Calculated properties

Compound  Space group  System  Theory  Remark  Result  experiment
Pb5GeSe3S3  P4/mmm, #123  on the lattice of Pb5SnSe3S3  PET-MAD-S 1.6 (machine-learned potential)  -  shear modulus (Hill average) 20.48 GPa; Young's modulus (Hill average) 53.66 GPa; elastic constant C11 82.07 GPa; elastic constant C12 48.24 GPa; elastic constant C13 14.39 GPa; elastic constant C33 105.8 GPa  -
C7H9NO2S  P1, #1  at 3 GPa  SCAN+rVV10  doubtful  hole mass (harmonic mean over directions) 2.354 m_e  -
BaLi4P2  R-3m, #166  -  HSEsol  -  calculated smallest direct gap 1.936 eV  -
Cu3IrIn8  Pm-3m  at 1.5 GPa  DFT-HSE06  -  volume 20.9 Å³ per atom  -
CaAg2Si2  I4/mmm, #139  -1.2% biaxial strain in the (100) plane  DFT-r2SCAN  -  volume 18.7 Å³ per atom  -
Ta3WS6  R3, #146  +2.4% uniaxial strain along [11-20]  DFT-r2SCAN  -  volume 17.6 Å³ per atom  -
ZrFeGa  P-62m, #189  -  vdW-DF3-opt2  -  calculated band gap 0.00 eV  -
Cr4InGa  P4/nmm  -  PET-OMat-S (machine-learned potential)  -  shear modulus (Hill average) 77.34 GPa; Young's modulus (Hill average) 190.1 GPa; elastic constant C11 221.7 GPa; elastic constant C12 74.78 GPa; elastic constant C13 79.32 GPa; elastic constant C33 154.8 GPa  -
Zr2NiGeSi  C2/m, #12  +2.4% biaxial strain in the (001) plane  DFT-r2SCAN  -  lattice constant a 10.12 Å; lattice constant b 4.001 Å; lattice constant c 9.513 Å; density 6.739 g/cm³; mean distance to the nearest neighbour 2.515 Å; shortest distance from Ni to its first shell of neighbours 2.315 Å  -
Y2Pt4In3  P-3m1, #164  -  r2SCAN+rVV10  -  calculated band gap 0.00 eV  -
YB6  Pm-3m  -1% biaxial strain in the (110) plane  DFT-PBEsol  -  density of states within about 0.2 eV of the Fermi level 0.120 states/eV per atom; energy relative to the unstrained cell 1.865 meV/atom; mean in-plane stress, positive in tension -3.104 GPa  -
VNi5  Cmmm, #65  +1.5% uniaxial strain along [001]  SevenNet-0 (machine-learned potential)  -  volume 11.0 Å³ per atom  -
CsBe2I5  C2  -  DFT-r2SCAN  -  formation energy -1.12 eV per atom  -
Ba8InN4  R-3m, #166  -  PET-OMat-S (machine-learned potential)  without LO-TO splitting  highest zone-center phonon 310 cm⁻¹  -
Li2ZnSnS4  P-42c, #112  -  DFT-HSE06  -  calculated smallest direct gap 3.325 eV  Li2ZnSnS4 (Pc): band gap 2.87 eV (powder, diffuse reflectance)
Cd2Zn4S2TeSe3  Cm, #8  -2% uniaxial strain along [001]  DFT-HSE06  -  lattice constant a 21.37 Å; lattice constant b 4.165 Å; lattice constant c 7.003 Å; density 5.138 g/cm³; mean distance to the nearest neighbour 2.444 Å; shortest distance from Se to its first shell of neighbours 2.448 Å  -
Hf4CoP  P4/mcc, #124  -  optB88-vdW  -  density of states within about 0.4 eV of the Fermi level 0.858 states/eV per atom  -
FeCoPI  -  freestanding sheet, +3% biaxial strain in its plane  MACE-MPA-0 (machine-learned potential)  -  energy relative to the unstrained cell 10.14 meV/atom; mean in-plane stress, positive in tension 1.500 N/m  -
Cr2Pd3Ir3  Fmmm, #69  -  DFT-r2SCAN  -  density of states within about 0.2 eV of the Fermi level 1.129 states/eV per atom; spin polarisation near the Fermi level 33.95 %; largest spin moment on one atom 2.954 μB  -
C6H18SSi2  C2/c  at 6 GPa  HSE06+D3  -  longest distance from H to its first shell of neighbours 1.087 Å; change in volume -24.92 %  -
KInAs  C2/m  -  DFT-HSE06  -  calculated band gap 0.91 eV  -
Cu2ZnSiS2Se2  Fmm2  -  MACE-MPA-0 (machine-learned potential)  -  volume 20.1 Å³ per atom  -
rock-salt SnSe  -  +2.25% biaxial strain in the (111) plane  revM06  -  energy relative to the unstrained cell 3.625 meV/atom; mean in-plane stress, positive in tension 1.400 GPa  -
Sc5Co4Ge  P4/mmm, #123  -  DFT-HSE06  -  calculated band gap 0.00 eV  -
fcc W  -  -  DFT-PBEsol  -  density of states within about 0.2 eV of the Fermi level 1.273 states/eV per atom; mean Fermi velocity 4.819 10⁵ m/s  -
CrIr2  Cmcm  -  MS1  doubtful: it includes the strain energy of another functional's geometry  formation energy -0.13 eV per atom  -
Ca8Pd5AuZn2  Fmm2, #42  Fmm2 order with 33% unlike pairs  DFT-PBEsol  -  volume 23.6 Å³ per atom  -
ScCuHf2N4  Cmcm  -  GAM  doubtful: it includes the strain energy of another functional's geometry  formation energy -0.60 eV per atom  -
CdNi5  Cmmm, #65  -  DFT-HSE06  -  calculated band gap 0.00 eV  -
GdCo2Ge2  I4/mmm, #139  -  DFT-HSE06  not the ground state  magnetic moment 1.40 μB per atom  -
BaSrMnSbO6  F-43m, #216  -  DFT-PBEsol  -  density of states within about 0.2 eV of the Fermi level 0.147 states/eV per atom; spin polarisation near the Fermi level 98.83 %; largest spin moment on one atom 3.149 μB  -
Cd2SeO  P-4m2  -  r2SCAN+D3(BJ)  doubtful  hole mass (harmonic mean over directions) 1.054 m_e  -